DFT results

According to HSE, Ga5Al3P8 (Amm2) (-1% uniaxial strain along [001]) has a distance from Ga to its farthest first-shell neighbor of 2.367 Å and a mean strain normal to the load axis of 0.312 %. According to M06-SX, ScLiTe₂ (Pmma, No. 51) (remark: doubtful: it includes the strain energy of another functional's geometry) has a ΔE relative to the P3̄m1 configuration of 71.74 meV atom⁻¹. According to r²SCAN-L, PtCo₂V (P4/mmm, No. 123) (remark: doubtful) has an average volume per atom of 12.4 Å3/atom. At the HISS level, C₆H₅IN₂ (P1̄, No. 2) shows a calculated minimum direct band gap of 2.524 eV and a mh* (harmonic average over directions) of 3.579 m₀. According to r²SCAN+D3(BJ), CH₆F₆N₃As (R3̄m, No. 166) (at a pressure of 1.5 GPa) (remark: without LO-TO splitting) has a highest optical phonon frequency at Γ of 3705 cm-1. At the HSE level, chromous oxide (P4₂/mmc, No. 131) (-0.8% isotropic strain within the (001) plane) shows a magnetization M of 0.00 μB/atom. At the r²SCAN level, FeUS₃ (Cmcm, No. 63) (remark: doubtful: it relaxed to a cell whose proportions differ from the given one's by over 8%) shows a density of states within about 0.2 eV of the Fermi energy of 0.159 states/eV per atom, a DOS spin polarization near EF of 40.58 % and a largest atomic spin magnetic moment of 3.435 μ_B. At the GGA-PBEsol level, CaBNO5 (P3121) shows a CBM effective mass of 1.74 m₀. At the GGA-PBEsol level, SnCdLi₂S₄ (I4̄2m, No. 121) shows an average volume per atom of 22.2 Å3/atom. Measurements on SnCdLi2S4 (Pmn21) find a volume of 22.48 Å³/atom (296 K, diffraction). According to PBEsol+DMFT, ZrTa2CrC4 (R3m) has a maximum dynamically screened moment of a d shell in the paramagnetic state of 1.698 μ_B and a max. d-shell μ_inst of 2.434 μ_B. At the DFT-LDA level, potassium metatantalate (Pm3̄m, No. 221) shows a calculated bandgap energy of 2.10 eV. When it is measured, the band gap is 3.6 eV (powder, diffuse reflectance absorption spectroscopy). According to GGA-PBEsol, monoclinic cobalt monogermanide has a bulk modulus B0 of 173 GPa. According to HSE, Al₄RhCo₂ (R3̄m, No. 166) has an average volume per atom of 13.1 Å3/atom. At the GLLB-SC level, Cu₂SiSe₃ (Cc, No. 9) ((100) in-plane biaxial strain of +4.5%, no out-of-plane cell relaxation) shows a calculated bandgap energy of 0.90 eV. At the PET-OMat-S (machine-learned potential) level, PdCo₂TiSi₅ (P3m1, No. 156) (remark: without LO-TO splitting) shows a highest optical phonon frequency at Γ of 356 cm-1. At the r²SCAN level, Ti3Nb3CN5 (P3m1) (on the lattice of Ti3Cr3CN5) shows a density of states within about 0.4 eV of the Fermi energy of 0.395 states/eV per atom. According to GGA-PBEsol, Ge2BiSbS6 (Cm) has a theoretical density of 5.197 g/cm3, an average nearest-neighbour interatomic distance of 2.394 Å, an a-axis lattice constant of 20.96 Å, a unit-cell parameter b of 3.850 Å, a unit cell dimension c of 5.399 Å and a β (conventional cell) of 101.4 deg. At the HSE level, HgCd₃S₂Te₂ (Pm, No. 6) shows a calculated bandgap energy of 0.62 eV. According to GGA-PBEsol, BiLiBaTe₃ (P2₁/m, No. 11) has a calculated minimum direct band gap of 1.175 eV. According to TASK, NiMg₂O₃ (P3̄m1, No. 164) has a CBM effective mass of 2.04 m₀. According to GGA-PBEsol, Pt₆WCr (P6̄m2, No. 187) has a bulk modulus B0 of 283 GPa. At the HISS level, γ-MoC (P-6m2) (+1.5% biaxial strain in the (0001) plane, other dimensions held) shows a density of states within about 0.2 eV of the Fermi energy of 0.150 states/eV per atom. According to HSE06+D3(BJ), LaZnGeI (R-3m) has a calculated bandgap energy of 0.84 eV. At the AM05 level, Mo3Co3Pt2 (Pmm2) shows a density of states within about 0.2 eV of the Fermi energy of 1.050 states/eV per atom, a DOS spin polarization near EF of -34.06 % and a largest atomic spin magnetic moment of 1.652 μ_B. According to rVV10, Pt₂VSSe₅ (P3m1, No. 156) has a theoretical density of 7.526 g/cm3, an average nearest-neighbour interatomic distance of 2.537 Å, an a-axis lattice constant of 3.709 Å, a unit cell dimension c of 16.08 Å and a mean bond length between the V site and its 6 nearest neighbours of 2.577 Å. According to r²SCAN, PbZrBaO₅ (C2/c, No. 15) has a CBM effective mass of 0.40 m₀. At the vdW-DF2 level, CuPdTi₄ (P4/mmm, No. 123) shows a ΔHf of -0.28 eV atom⁻¹. At the BEEF-vdW level, ordered Hg₀.₇₅Zn₀.₂₅S (P4̄3m, No. 215) (P4̄2m ordering) (remark: doubtful: it includes the strain energy of another functional's geometry) shows a ΔE relative to the P4̄3m configuration of -0.050 meV atom⁻¹. At the HSE level, tetragonal pentatungsten trisilicide ((110) in-plane biaxial strain of +1.6%, no out-of-plane cell relaxation) shows a density of states within about 0.4 eV of the Fermi energy of 0.465 states/eV per atom, an E_strained − E_unstrained of 14.87 meV atom⁻¹ and a mean biaxial stress (tension positive) of 9.991 GPa. According to r²SCAN, ordered Ga₀.₅Al₀.₅Sb (P4̄m2, No. 115) (P4̄m2 ordering, 22% unlike pairs) has a ΔHf of -0.24 eV atom⁻¹. At the GW (G0W0@HSE06) level, ZnCu₂SiTe₂Se₂ (Fmm2, No. 42) (at a pressure of 8 GPa) shows a calculated minimum direct band gap of 1.304 eV. At the GAM level, GeAt₂ (P6₃mc, No. 186) (in the unit cell of SnAt₂) shows a CBM effective mass of 0.23 m₀.